Crystal	Symmetry	System	Functional	Remark	Result	expt.
Ag2Au2SnPbO4	No. 5	(001) in-plane biaxial strain of -1%	HSE06	-	theoretical lowest direct bandgap 1.768 eV	-
GaO	No. 139	-	optB88-vdW	-	average volume per atom 14.4 A^3/atom	-
Ba2NH	No. 164	-	PET-MAD-S 1.6 (machine-learned potential)	-	formation energy per atom -0.69 eV atom⁻¹	-
ilmenite CdSnO3	-	-	OFR2	-	average volume per atom 13.0 A^3/atom	-
ordered In0.5Al0.5P0.25As0.75	No. 156	-	SOGGA	without LO-TO splitting	ω_max(Γ) 422 cm-1	-
Y2Sc4In2PN	No. 139	-	HISS	doubtful: the cell and its end members may not have kept one structure	formation energy referenced to the P4/mmm phases of YSc2InN and YSc2InP -4.799 meV per atom	-
Ir	No. 139	-	SCAN	-	average volume per atom 14.1 A^3/atom	Ir (Fm-3m): volume = 14.15 Å³/atom (diffraction)
HfTa3Si2	No. 42	-	PET-OMat-S (machine-learned potential)	-	average volume per atom 16.7 A^3/atom	-
LuCuO2	P63/mmc	-0.5% biaxial strain in the (10-10) plane	DD-RSH-CAM	-	theoretical lowest direct bandgap 5.221 eV	-
NiO2	No. 186	-	LDA	-	theoretical energy gap 0.87 eV	-
Co4HfTaSi4	No. 65	-	PBEsol	-	formation energy per atom -0.70 eV atom⁻¹	-
L12 TiAl3	No. 221	+1% (001) biaxial strain, out-of-plane dimension fixed	EAM (force field)	without LO-TO splitting	ω_max(Γ) 375 cm-1	-
Ti3AuN	No. 194	-	r2SCAN	-	unit-cell parameter a 5.715 Å; c-axis lattice parameter 4.951 Å; crystal density 8.409 g/cm^3; average nearest-neighbour interatomic distance 2.218 Å	-
NbZn2Al3	No. 123	-	TM	doubtful: the cell isn't fully relaxed	average volume per atom 15.6 A^3/atom	-
NaLiZrSe3	No. 12	(001) in-plane biaxial strain of -1.6%	PET-MAD-S 1.6 (machine-learned potential)	-	average volume per atom 21.9 A^3/atom	-
K2MgPbTe4	I-42m	-	WC	-	average volume per atom 33.0 A^3/atom	-